[PET-OMAD-S (machine-learned potential)] hexagonal zirconium(III) nitride in P63/mmc, -0.8% biaxial strain in the (0001) plane: volume per atom = 11.6 Å^3/atom [experiment: unstrained ZrN (Fm-3m): volume = 11.99 Å³/atom (diffraction)]